We ran PBE on InAlBi2 (P3m1) and found that its bulk modulus is 34 GPa.
We ran BLYP on Te (Pm-3m) and found that its bulk modulus is 39 GPa. As measured, Te (P3121) has a bulk modulus of 23 GPa (298 K).
We ran r2SCAN+D3(BJ) on rock-salt strontium telluride and found that its bulk modulus is 37 GPa. Experiment gives it a bulk modulus of 39.5 GPa (powder).
We ran PET-OMat-S (machine-learned potential) on IrNi<sub>3</sub>GeSi<sub>3</sub> (Pm, monoclinic) and found that its bulk modulus is 166 GPa.
When InGaSeTe (P-6m2, hexagonal) is calculated with PBE+D3(BJ), the bulk modulus is 27 GPa.
We ran PBEsol on GaAlN<sub>2</sub> (P3m1, trigonal) and found that its bulk modulus is 196 GPa.
We ran PBE on B20 ruthenium monosilicide and found that its bulk modulus is 208 GPa.
When LiO<sub>4</sub>I (I4<sub>1</sub>/a, tetragonal) is calculated with SevenNet-0 (machine-learned potential), the bulk modulus is 20 GPa.
We ran PBE on rock-salt niobium monocarbide and found that its bulk modulus is 303 GPa. Experimentally, it has a bulk modulus of 300 GPa (room-temperature experiment of Brown et al. 1966).
When Sn<sub>2</sub>SeO<sub>3</sub> (R-3m, rhombohedral) is calculated with SevenNet-l3i5 (machine-learned potential), the bulk modulus is 67 GPa.
When Pb<sub>3</sub>Sb (Pmmm, orthorhombic) is calculated with PBEsol, the bulk modulus is 51 GPa.
We ran PET-OMat-S (machine-learned potential) on Nb<sub>3</sub>V<sub>2</sub>N<sub>5</sub> (I4/mmm, tetragonal) and found that its bulk modulus is 280 GPa.